Computed values

* Ag$_2$CdGaSe$_4$ in Pmn2$_1$: r2SCAN+rVV10 density 5.79 g/cm³, energy above competing phases 65 meV/atom, cohesive energy 3.09 eV/atom, states at Fermi level 0.52 per eV per atom
* (112) HfCuGe surface in I4/mmm: r²SCAN work function 4.55 eV
* Cu$_8$Ge in I4/mmm: r²SCAN volume 11.8 Å³ per atom
* AgAlSnS$_4$ in I$\bar{4}$: r²SCAN shear modulus 17 GPa, Young's modulus 43 GPa
* MgHfAu$_4$ in C2/m: r²SCAN volume 18.0 Å³ per atom
* PdIn$_{24}$As$_7$Se$_{48}$ in P1: r2SCAN+rVV10 (remark: the magnetic order is undecided) largest atomic moment 0.36 μB, magnetisation 0.01 T, lead of parallel spins over the best other order 0.0 meV per magnetic atom
* (114) Pt$_4$Cu$_3$Si surface in I4/mmm: r²SCAN (remark: on (114), next to Cu and Pt) energy of H2S's fragments side by side in r2SCAN -1.59 eV
* (01$\bar{1}$5) AgMgF$_3$ surface in R$\bar{3}$c: r²SCAN surface energy 0.77 J/m²
* BiSbTe$_2$S in R3m: HSE theoretical least direct gap 0.64 eV
* spiroffite-type Co$_2$Te$_3$O$_8$: HSE theoretical band gap 3.91 eV
* (150) Nd$_2$Rh$_4$In$_3$ surface in Cmce: r²SCAN work function 3.68 eV
* Pd₂DyAs₂ in I4/mmm, #139: GGA-PBEsol volume 18.0 Å³ per atom
* A15 Cr: r²SCAN formation energy 0.35 eV per atom
* AgPS in Pnma: r²SCAN formation energy -0.16 eV per atom
* SrCd in Pm-3m: r²SCAN volume 32.9 Å³ per atom; vs measured: volume = 32.07 Å³/atom (diffraction)
* ordered CaZr$_{0.125}$Ti$_{0.875}$TeO$_6$ in P312: r2SCANh magnetic moment 0.00 μB per atom